DFT results

| Compound | Space group | System | Functional | Volume [Å³ per atom] | expt. |
|---|---|---|---|---|---|
| CdTe | R3m | - | SevenNet-0+D3(BJ) (machine-learned potential) | 34.8 | CdTe (F-43m): volume 34.01 Å³/atom (diffraction) |
| Mg2Zn2SSe3 | P3m1 | -1% uniaxial strain along [11-20] | r²SCAN+D3(BJ)-ATM | 23.3 | - |